Within r2SCANh, SrZn15Ge16As8P24 in #1 (non-spin-polarized) is found to have a theoretical band-gap energy of 1.8 eV.
Zn2Ga in #139 was studied in r2SCAN+rVV10, where its elongation of the equilibrium morphology equals 1.61, its flatness of the equilibrium crystal shape equals 1, its relative area of the most exposed facet family in the Wulff construction equals 60 %, its mean surface energy of the equilibrium morphology equals 0.73 J m⁻², its energy of formation of a 5 nm nanocrystal equals 0.157 eV atom⁻¹ and its equilibrium morphology sphericity equals 0.88.
Within DFT-r2SCAN, PdHg in #198 is found to have a ΔE for the lowest-energy site swap of two unlike atoms of 0.51 eV.
The (100) surface of Ta4ZnB in P4/mcc was studied in DFT-r2SCAN, where its surface energy per unit area equals 2.6 J m⁻².
Within DFT-r2SCAN, Os5ZnSi4 in #123 is found to have a magnetization M of 0.0 μ_B/atom.
the Cd2Sn2As3P(210) surface in #5 was studied in DFT-r2SCAN, where its surface energy per unit area equals 0.6 J m⁻².
the Y2InSe(10-11) surface in #194 was studied in r2SCAN+rVV10, where its surface energy per unit area equals 0.9 J m⁻².
Within r2SCAN+rVV10, the HgZnSn2Sb4(121) surface in #82 is found to have a surface energy per unit area of 0.6 J m⁻².
Measurements on Ca5Zr3F22 (P21212) find a volume of 12.21 Å³/atom (296 K, diffraction). Ca5Zr3F22 in P21212 was studied in DFT-r2SCAN, where its volume per atom equals 12 Å^3/atom.
Within r2SCAN+U+rVV10, Mg2Sc2Ti2O9 in #165 is found to have a volume per atom of 11 Å^3/atom.
BaGa(BO3)F2 in #176 was studied in DFT-r2SCAN, where its bulk elastic modulus equals 76 GPa.
the Cs2RbYCl6(110) surface in #225 was studied in DFT-r2SCAN, where its surface energy per unit area equals 0.1 J m⁻².
Within DFT-r2SCAN, Zr3AgN in Cmcm is found to have a rigidity modulus of 64 GPa and a modulus of elasticity of 167 GPa.
NbWSeS3 in #6 was studied in r2SCAN+D4, where its formation enthalpy equals -1.0 eV atom⁻¹.
A single bismuth impurity atom in Ti3AlC4 in #221 was studied in DFT-r2SCAN, where its dissolution energy of bismuth equals 4.22 eV, its enthalpy of solution of Bi at saturation equals 4.22 eV and its change in crystal volume on incorporating a single bismuth impurity equals 10.8 Å³.
Ho3Au3Sb4 in #220 was studied in DFT-r2SCAN, where its volume per atom equals 24 Å^3/atom.
AgScTe2 in #113 was studied in DFT-HSE06, where its theoretical band-gap energy equals 1.0 eV.
The (0001) surface of Tb5Se4 in R-3m was studied in DFT-r2SCAN, where its surface energy per unit area equals 1.0 J m⁻².
the TaPd(001) surface in #129 was studied in DFT-r2SCAN (remark: on (001), next to Pd), where its r2SCAN activation energy for CH4 dissociation from the gas phase equals 1.356 eV and its r2SCAN transition-state energy for CH4 dissociation equals 1.36 eV.
the BeGeN2(010) surface in #33 was studied in DD-RSH-CAM, as a correction to r2SCAN, where its DD-RSH-CAM electron affinity equals 1.52 eV and its IP (DD-RSH-CAM, most stable surface) equals 7.27 eV.
Within r2SCAN+rVV10, Y6FeSb2 in #189 is found to have a bulk elastic modulus of 63 GPa.
Ca2Cu3Ge5 in #72 was studied in DFT-r2SCAN, where its formation enthalpy equals -0.3 eV atom⁻¹.
RaTi2O5 in #62 was studied in DFT-HSE06, where its magnetization M equals 0.0 μ_B/atom.
Mg2NF in #141 was studied in DFT-r2SCAN, where its rigidity modulus equals 79 GPa and its modulus of elasticity equals 192 GPa.